Simulation summary

Formula	Space group	Case	Method	Result	experiment
Pb3SnS4	R-3m, #166	-	r2SCAN	lowest ω_opt(Γ) (< 0 if imaginary) -39.65 1/cm	-
TiSe	P6_3/mmc, #194	uniaxial [0001] strain of -1%	PBEsol	density of states within about 0.2 eV of the Fermi energy 0.588 states/eV per atom; average band velocity magnitude at EF 2.464 10⁵ m/s; E_strained − E_unstrained 1.225 meV per atom; uniaxial stress σ (positive in tension) -2.012 GPa	-
Sr3Ag2Mg2P4	P-3m1, #164	-	AM05	theoretical E_gap 0.37 eV	-
CsRb2SbF6	R3, #146	-	PBEsol	bulk modulus B0 20 GPa	-
Co2N	Pnnm	+1.6% biaxial strain in the (001) plane	mBEEF	atomic volume 8.9 Å^3/atom	unstrained Co2N (Pnnm): volume = 9.52 Å³/atom (diffraction)
TiPdTe4	P-3m1, #164	-	PBEsol	bulk modulus B0 47 GPa	-
BaSr3Au4Sb4	C2/m, #12	-	r²SCAN+SOC	theoretical E_gap 0.00 eV	-
AgCuAl	Cc, #9	-	SG4	density of states within about 0.2 eV of the Fermi energy 0.289 states/eV per atom	-
Cs3KH4O4	P1, #1	-	TASK	theoretical E_gap 6.48 eV	-
ZrNbGe	P4/nmm, #129	-	vdW-DF2	density of states within about 0.4 eV of the Fermi energy 0.564 states/eV per atom	-
VCrNi8	P4/m, #83	-	HSE06	lowest ω_opt(Γ) (< 0 if imaginary) 142.3 1/cm	-
Rh10SnPb	C2/m, #12	uniaxial [100] strain of +2%	PET-OMat-S (machine-learned potential)	lowest ω_opt(Γ) (< 0 if imaginary) 74.12 1/cm	-